Computed values

Formula	Space group	System	Method	Remark	Result	experimental value
Ag6 O6 Se1	#148	-2% (11-20) biaxial strain	PBEsol	-	V/N 13 Å³/atom	-
Ba3 Nb2 O9 Sn1	#164	-	PBEsol+DMFT	-	highest long-lived on-site d-electron moment in the paramagnetic (PM) phase 0.390 μ_B; highest instantaneous on-site magnetic moment of the d electrons 1.501 μ_B; quasiparticle mass renormalisation 1.411	-
SnGe3Se4	Pmmm	-	PBEsol	-	V/N 23 Å³/atom	-
Cs1 S2 Sc1	#194	-	r2SCAN	-	frequency of the lowest Γ-point optical mode (negative values denote imaginary frequencies) 48.87 1/cm	-
Ta3 Ti2 V3	#71	pressurized to 5 GPa	PBEsol	-	calculated band-gap energy 0.0 eV	-
H5AsCl2	Imm2	-	DD-PBE0	-	calculated direct band gap 7.945 eV	-
InSe	C2/m	-1% uniaxial strain along [100]	r²SCAN+D3(BJ)	doubtful: it relaxed to a cell whose proportions differ from the given one's by over 8%	V/N 27 Å³/atom	-
Cd1 Pb1 Te2	#115	-	PBEsol	-	ρ_calc 5.988 g cm⁻³; mean nearest-neighbor separation 2.932 Å; lattice parameter along the a axis 4.709 Å; c-axis length 14.38 Å; ⟨d_NN⟩ (Pb site, 4-fold coordination) 3.105 Å	-
Ni1 Ti1 Zn5	#123	+2.4% (001) biaxial strain	r2SCAN	doubtful	total energy per atom referenced to zero strain 2.896 meV per atom	-
Ge4 Ni4 Zr3	#71	-2.4% (001) biaxial strain	r2SCAN	-	lattice parameter along the a axis 3.824 Å; lattice parameter b 6.344 Å; c-axis length 13.15 Å; ρ_calc 8.319 g cm⁻³; mean nearest-neighbor separation 2.463 Å; minimum first-shell distance around Ge 2.350 Å	-
NbNi2Al5	I4/mmm	-	PBEsol	-	D(E) averaged from about 0.2 eV below to about 0.2 eV above E_F 0.298 states/eV per atom; modulus of rigidity (Hill average) 91.53 GPa; Young's modulus (Voigt–Reuss–Hill average) 227.0 GPa; elastic stiffness c11 263.3 GPa; elastic stiffness c12 71.59 GPa; elastic stiffness c13 100.7 GPa	-
Mg2CdZnO4	Pm	+1.6% uniaxial strain along [100]	PBEsol	-	static k value 8	-
ScSi	Pnma	-	HSE06	-	calculated band-gap energy 0.0 eV	ScSi (Cmcm): band gap = 0 eV (metallic, no gap)
Cu2Sb-type MnAlGe	-	-2.25% (001) biaxial strain	TM	-	D(E) averaged from about 0.2 eV below to about 0.2 eV above E_F 0.360 states/eV per atom; spin polarization P close to the Fermi level -2.50 %; largest local magnetic moment (spin contribution) 1.985 μ_B	unstrained MnAlGe (Cu2Sb type, P4/nmm): ordered moment = 1.7 μB (for Mn, M(I) site)
HfZrTaS6	R3	-	optB88-vdW	-	D(E) averaged from about 0.2 eV below to about 0.2 eV above E_F 0.420 states/eV per atom	-
Co4 Ru1	#87	-	PBEsol	-	ρ_calc 10.43 g cm⁻³; mean nearest-neighbor separation 2.455 Å; lattice parameter along the a axis 5.544 Å; c-axis length 3.490 Å; ⟨d_NN⟩ (Ru site, 12-fold coordination) 2.480 Å	-
Sb3 Sc1 Se4 Te2	#8	-3% [010] uniaxial strain, lateral dimensions fixed	r²SCAN+rVV10	-	m_e* 0.32 m_0	-
Rh3Ni3Ru2Al8	P4/mmm	P4/mmm order with 67% unlike pairs	HSE06	-	calculated band-gap energy 0.0 eV	-
Cu3Au-type PdCu3	-	uniaxial strain ε = -1% along [111]	PET-OMat-S (machine-learned potential)	-	V/N 13 Å³/atom	unstrained PdCu3 (Pm-3m): volume = 12.56 Å³/atom (diffraction)
Ag1 V3	#221	-	r2SCAN	-	V/N 14 Å³/atom	-
ordered Sn1.5Si1.5Pb	#156	-	MACE-MPA-0 (machine-learned potential)	-	bulk modulus K 48 GPa	-
Au5 Co1	#123	-	MACE-MPA-0 (machine-learned potential)	without LO-TO splitting	highest Γ-point phonon frequency 178 1/cm	-
S1 Se7 Ta1 W3	#8	-	r²SCAN+D3(BJ)	-	V/N 21 Å³/atom	-
In3 Ru1	#136	uniaxial strain ε = -0.5% along [100]	HSE06	-	calculated direct band gap 1.102 eV; total energy per atom referenced to zero strain 0.306 meV per atom; axial stress under uniaxial loading (tensile positive) -0.656 GPa	-
MgZn5SeTe5	P3m1	-	r2SCAN	-	m_e* 0.13 m_0	-
Ba1 Bi1 Br1 Ca1	#166	uniaxial strain ε = -4.5% along [1-100]	r2SCAN	-	calculated direct band gap 2.176 eV	-
Co4 Ga2 Mg1 W1	#123	-	MS0	doubtful: it includes the strain energy of another functional's geometry	formation energy -0.3 eV per atom	-
Fe3Co2	P-3m1	-4.5% biaxial strain in the (0001) plane, other dimensions held	MEAM (force field)	-	total energy per atom referenced to zero strain 77.77 meV per atom; avg. in-plane stress (+ = tension) -23.85 GPa	-
In3 Se2	#166	-	MS1	-	formation energy -0.3 eV per atom	-
C1 Hf1 Ti1	#129	-	HSE06	-	calculated band-gap energy 0.0 eV	-
Fe3 Si1 Te2	#194	-	rVV10	-	formation energy -0.1 eV per atom	-
Fe7Ni2	P-3m1	+2.4% biaxial strain in the (0001) plane	rVV10	-	net magnetic moment μ 2.2 μB per atom	-